Calculated properties

LiNbO2 (P63/mmc)
functional: Hartree-Fock
calculated smallest direct gap: 8.399 eV

TaTe2 (Pa-3)
functional: r2SCAN+D3(BJ)
density of states within about 0.4 eV of the Fermi level: 1.132 states/eV per atom
energy relative to the octahedral (1T) structure: 394.8 meV/atom

Al6O (R-3m), constrained to the Ga6O lattice
functional: r²SCAN
mean distance to the nearest neighbour: 2.081 Å
mean distance from the Al site to its first shell of neighbours: 2.492 Å

LaCe2Fe3Ge9 (Fmm2)
functional: PET-OMat-S (machine-learned potential)
volume: 18.6 Å³ per atom

Rb2PbF2I4 (I4/mmm), constrained to the Cs2PbF2I4 lattice
functional: LDA
remark: doubtful
hole mass (harmonic mean over directions): 0.880 m_e

La2Rh4CoAs3 (P-4m2)
functional: GGA-PBEsol
remark: doubtful
spin polarisation near the Fermi level: -21.73 %
largest spin moment on one atom: 1.720 μB

InGaS3 (P61), at 1.5 GPa
functional: HSE
lattice constant a: 6.681 Å
lattice constant c: 17.91 Å
density: 4.040 g/cm³
mean distance to the nearest neighbour: 2.301 Å
shortest distance from S to its first shell of neighbours: 2.245 Å
longest distance from S to its first shell of neighbours: 2.691 Å
experimental value: InGaS3 (hexagonal, P65) at ambient pressure: a = 6.6, c = 17.9 Å (single crystal, 100 K, single-crystal X-ray diffraction)

CO2 (Cmce), at 1 GPa
functional: SOGGA11
mean electron effective mass: 1.77 electron masses